DFT results

PET-OMAD-S (machine-learned potential) predicts that BaYAs [I4/mmm] has a cell volume per atom of 27.3 Å³ per atom. GW (G₀W₀@PBE) gives SiSn [P3m1] a theoretical band gap of 0.80 eV. DFT (PBE) gives CsSnClI2 [Pmmm] a directionally averaged hole effective mass (harmonic mean) of 0.397 mₑ, a Voigt–Reuss–Hill shear modulus of 5.64 GPa, an E_VRH of 15.07 GPa, a Hill-averaged Poisson ratio of 0.337 and a v_L (polycrystal) of 2.371 km/s. DFT (PBEsol) predicts that KCrAs2S7 [C2] (+0.8% biaxial strain in the (001) plane) has a cell volume per atom of 25.0 Å³ per atom. DFT (r2SCAN) predicts that Hf3TiO8 [I-42m] (+2.4% uniaxial strain along [110]) has a cell volume per atom of 10.8 Å³ per atom. When MoO3 (orthorhombic alpha-MoO3, Pnma) is measured, the smallest direct gap is 3.2 eV (nanostructure, diffuse reflectance spectroscopy). HSE06@PBE gives MoO3-II [P21/m] (+1% uniaxial strain along [010]) a theoretical E_g (direct) of 4.176 eV. DFT (PBEsol) predicts that CaCuO2 [P4/mmm] (on the lattice of CaFeO2) (remark: doubtful) has a ⟨d_NN⟩ (Cu site, 4-fold coordination) of 1.894 Å. DFT (PBEsol) gives CoSi [P63/mmc] a cell volume per atom of 12.0 Å³ per atom. DFT (PBEsol) predicts that Au4Ga7Al [Amm2] has a DOS near E_F (about ±0.4 eV) of 0.284 states/eV per atom. PW91 gives In2GaAlO6 [P-6m2] a theoretical band gap of 1.89 eV. In experiments on FePd (P4/mmm), the ordered moment is 2.9 μB (for Fe, neutron diffraction). DFT (PBE) predicts that FePd [R-3m] (spins ferromagnetic) has a DOS near E_F (about ±0.4 eV) of 0.956 states/eV per atom, a spin polarization around the Fermi energy of -66.65 % and a maximum spin magnetic moment on a single atom of 2.903 μB. PET-OMAD-S (machine-learned potential) gives PdAu4Cu3Sn4 [C2/m] (+1.6% uniaxial strain along [010]) an energy relative to the unstrained structure of 1.185 meV per atom and a uniaxial stress (tension positive) of 1.373 GPa. MACE-MPA-0 (machine-learned potential) predicts that SnSiC2 [P3m1] has a c44 of 66.27 GPa. When KNbO3 (P4mm) is measured, a = 4.002, c = 4.064 Å (tetragonal perovskite). When KNbO3 (perovskite type) is measured, the density is 4.62 g/cm³ (X-ray cell volume). DFT (r2SCAN) predicts that KNbO3 [P4mm] has a lattice parameter a of 3.976 Å, a lattice parameter c of 4.105 Å, a mass per unit volume of 4.606 g cm⁻³, an avg. NN distance r_NN of 2.092 Å, a smallest first-neighbour distance of potassium of 2.780 Å and a maximum distance from K to its first-shell neighbors of 2.937 Å. MACE-MPA-0 (machine-learned potential) gives Ba4PbSn5O15 [P4/mmm] a minimum optical phonon frequency ω_min at the Γ point (imaginary modes negative) of -94.37 cm⁻¹. GW (G₀W₀@PBE) predicts that Sn2SeTe [R-3m] (remark: doubtful: the gap is so narrow that the bands may be crossed or inverted) has a theoretical band gap of 0.12 eV. SCAN gives CrTiCN [Cm] (+3.6% biaxial strain in the (001) plane) a net spin moment of 0.00 μB/atom. revTPSS predicts that hexagonal caesium magnesium chloride (-1.5% biaxial strain in the (0001) plane) has an energy relative to the unstrained structure of 1.622 meV per atom and an average in-plane stress (tensile positive) of -0.505 GPa. hybrid DFT (HSE06) predicts that a 2D sheet of PbCl2 (plumbous chloride) has a theoretical E_g (direct) of 4.731 eV. PW91 gives GaAlAs2 [P3m1] a cell volume per atom of 23.9 Å³ per atom. DFT (r2SCAN) predicts that tetragonal tungsten silicide has a minimum optical phonon frequency ω_min at the Γ point (imaginary modes negative) of 264.2 cm⁻¹. HSE06@PBE predicts that Zn2SSe [R3m] (at 2 GPa) has a theoretical band gap of 2.72 eV. DFT (LDA) predicts that IrPdGe2 [Pmc2_1] has a DOS near E_F (about ±0.2 eV) of 0.197 states/eV per atom. DFT (PBEsol) predicts that CoNi3O4 [P2/m] (+1.5% uniaxial strain along [100]) has a lattice parameter a of 5.156 Å, a b-axis length of 2.864 Å, a lattice parameter c of 5.067 Å, a mass per unit volume of 7.028 g cm⁻³, an avg. NN distance r_NN of 2.059 Å and a smallest first-neighbour distance of oxygen of 2.057 Å. rev-vdW-DF2 predicts that MoReSe3Te [P3m1] (at 3 GPa) has a DOS near E_F (about ±0.2 eV) of 0.574 states/eV per atom, a spin polarization around the Fermi energy of 8.72 % and a maximum spin magnetic moment on a single atom of 0.345 μB. TPSS gives WP (tungsten monophosphide) [P-6m2] (-3% biaxial strain in the (0001) plane) a DOS near E_F (about ±0.2 eV) of 0.346 states/eV per atom and a mean Fermi speed of 7.505 10⁵ m/s. DFT (PBE) gives Ru [Fm-3m] (at 4 GPa) (remark: doubtful) a mean Fermi speed of 6.769 10⁵ m/s. DFT (PBE) gives a 2D sheet of SnSSe an ionization energy of 6.00 eV. DFT (r2SCAN) gives Hf8C5 [R-3m] a mass per unit volume of 12.53 g cm⁻³, an avg. NN distance r_NN of 2.267 Å, a lattice parameter a of 6.543 Å, a lattice parameter c of 15.95 Å and a mean first-shell distance at the Hf site of 2.280 Å. In experiments on BaCd2Sb2 (P-3m1), a = 4.77, c = 8.08 Å (single crystal, single-crystal X-ray diffraction). DFT (PBE) predicts that BaCd2Sb2 [P-3m1] has a mass per unit volume of 6.023 g cm⁻³, an avg. NN distance r_NN of 3.055 Å, a lattice parameter a of 4.867 Å, a lattice parameter c of 8.141 Å and a ⟨d_NN⟩ (Sb site, 4-fold coordination) of 2.957 Å. RPBE gives TaNbMo2Co8 [P3m1] (remark: doubtful: it includes the strain energy of another functional's geometry) a ΔE_f of -0.03 eV per atom. In experiments on CdS (P63mc), the volume is 25.12 Å³/atom (diffraction). Stillinger-Weber (force field) gives wurtzite cadmium monosulfide a cell volume per atom of 24.8 Å³ per atom.